Computed values

DFT (r2SCAN) predicts that rhombohedral calcium lutetium telluride CaLuTe₂ (R3̄m) has a resistivity at 300 K of 31 μΩ cm.

hybrid DFT (HSE06) gives triclinic F3 O5 Sb3 (P1) a calculated least direct gap of 4.32 eV.

DFT (r2SCAN) predicts that tetragonal Cs-Rh-Pb-Bi compound Cs₃Rh₆Pb₂Bi₄ (I4/mmm) has a root-mean-square Fermi velocity of 5.43 10⁵ m/s and a ratio of the middle to the lowest plasma frequency of 3.3.

r2SCAN+D4 gives BiI2Br (C2/m) a density of 5.38 g/cm³ and an energy above competing phases of 32 meV/atom.

DFT (r2SCAN) gives rhombohedral B1 La1 N2 (R3̄m) (temperature: 300) a lattice thermal conductivity in its best direction at 300 K by the Boltzmann equation in r2SCAN of 18.94 W/(m K), a mean lattice thermal conductivity with one isotope of each element at 300 K by the Boltzmann equation in r2SCAN of 16.65 W/(m K), a share of the heat-carrying phonons' scattering that is by four-phonon collisions at 300 K by the Boltzmann equation in r2SCAN of 13 % and a free path beyond which half of the heat is carried at 300 K by the Boltzmann equation in r2SCAN of 83.2 nm.

DFT (r2SCAN) gives InTeBr (P21/c) an electronic permittivity of 5.82.

r2SCAN+rVV10 predicts that cubic Cl6 Cs2 Se1 (Fm3̄m) has a calculated Kane energy of the transition across the least direct gap of 1.60 eV.

DFT (r2SCAN) predicts that hexagonal lead fluoride PbF₂ (P6₃mc) has a static dielectric constant of 29. Experimentally, PbF2 (phase not stated) has a static permittivity of 26.3 (298 K).

optB86b-vdW gives monoclinic F4 Ge1 Sn1 (P2/c) a density of 4.40 g/cm³.

hybrid DFT (HSE06) gives monoclinic rubidium tin sulfide Rb₂SnS₂ (Pm) a calculated band gap of 2.3 eV.

DFT (PBE) gives hexagonal Y-Pd-Cu compound YPd₂Cu₃ (P6/mmm) a magnetic moment of 0.0 μB/atom.

DFT (r2SCAN) gives tetragonal Ca-Ag compound CaAg₂ (I4/mmm) a formation energy of -0.2 eV/atom. Experimentally, CaAg2 (KHg2 type, Imma) has a formation enthalpy of -72.31 kJ/mol, or -0.2498 eV/atom (solution calorimetry).

DFT (r2SCAN) gives orthorhombic strontium copper oxide SrCu₂O₄ (Cmmm) a volume of 14 Å³/atom.

a learned potential, quasi-harmonic to first order, on a structure that the potential relaxed and DFT didn't predicts that trigonal lithium lutetium magnesium silicide LiLuMg₂Si₂ (P3̄m1) has a mean linear thermal expansion at 300 K by a learned potential of 16.8 10⁻⁶/K, a mean Grüneisen parameter at 300 K by a learned potential of 1.65, a thermal pressure coefficient at 300 K by a learned potential of 3.26 MPa/K, a thermal expansion along a at 300 K by a learned potential of 16.0 10⁻⁶/K, a thermal expansion along b at 300 K by a learned potential of 16.0 10⁻⁶/K and a thermal expansion along c at 300 K by a learned potential of 18.4 10⁻⁶/K.

r2SCAN+rVV10 predicts that orthorhombic potassium sodium hafnium telluride K₃NaHfTe₄ (Pnma) has a volume of 38 Å³/atom.

r2SCAN+rVV10 predicts that ordoñezite (ZnSb₂O₆) has a density of 6.65 g/cm³, an energy above competing phases of -118 meV/atom and a cohesive energy of 4.38 eV/atom. When it is measured, the density is 6.64 g/cm³ (ordonezite).

r2SCAN+rVV10 gives orthorhombic Pd1 Po2 Tl2 (Pbam) a volume of 30 Å³/atom.

hybrid DFT (HSE06) predicts that RbInSn2F6 (Fm-3m) has a calculated least direct gap of 2.35 eV.

hybrid DFT (HSE06) predicts that orthorhombic lanthanum bismuth sulfide LaBi₃S₆ (Pmc2₁) has a calculated band gap of 2.1 eV.

DFT (r2SCAN) predicts that cubic Er-Mg-Zn compound ErMgZn₂ (Fm3̄m) (remark: 4f moments left out) has a magnetic moment of 0.0 μB/atom.

DFT (r2SCAN) gives hexagonal rhodium hydride RhH₂ (P6₃mc) a highest vibration at Γ, without the longitudinal shift of 1229 cm⁻¹.

DFT (r2SCAN) gives hexagonal calcium aluminum silicide CaAlSi (P6₃/mmc) a volume of 22 Å³/atom.

linear response in r2SCAN predicts that tetragonal F1 K1 Nb4 O5 (P4/mmm) has an electron-phonon coupling λ in r2SCAN of 0.22.

r2SCAN+rVV10 predicts that tetragonal lead gallium iodide PbGaI₅ (P4/n) has a magnetic moment of 0.0 μB/atom.

hybrid DFT (HSE06) gives HfO2 (Pnma) a calculated band gap of 5.5 eV. In experiments on HfO2 (monoclinic, P21/c), the band gap is 6.0 eV (approximate).

hybrid DFT (HSE06) predicts that trigonal calcium zinc arsenide CaZn₂As₂ (P3̄m1) has a calculated least direct gap of 1.32 eV.

DFT (r2SCAN) predicts that trigonal lanthanum silver cadmium phosphide LaAgCdP₂ (P3m1) has a static dielectric constant of 25.

PBEsol, from the optical spectrum predicts that hexagonal Ba-Mg-Al compound BaMg₃Al₂ (P6/mmm) (wavelength: 250, thickness: 10) has a plasma energy of the free electrons of 4.50 eV.

hybrid DFT (HSE06) gives Ga2Si2O7 (C2/m) a calculated band gap of 5.7 eV.

r2SCAN+rVV10 gives monoclinic Be1 Br2 Cl1 K1 (C2/m) a calculated band gap of 5.2 eV.

DFT (PBEsol) gives TaNb (Pm-3m) a phonon-limited resistivity at 300 K along the best direction of 13.92 μΩ cm, a ratio of the highest to the lowest resistivity by direction of 1.00, a phonon-limited resistivity at 77 K by Ziman's formula of 2.43 μΩ cm, a rise of the phonon-limited resistivity with temperature at 300 K of 0.35 % per K, a Drude lifetime of the electrons at 300 K of 4.2 fs and a plasma energy in PBEsol of 9.19 eV.

a switching path (energies and Berry phases in r2SCAN) predicts that monoclinic Li1 O5 Si1 U1 (Cc) has an ideal switching field of 26.5 MV/cm.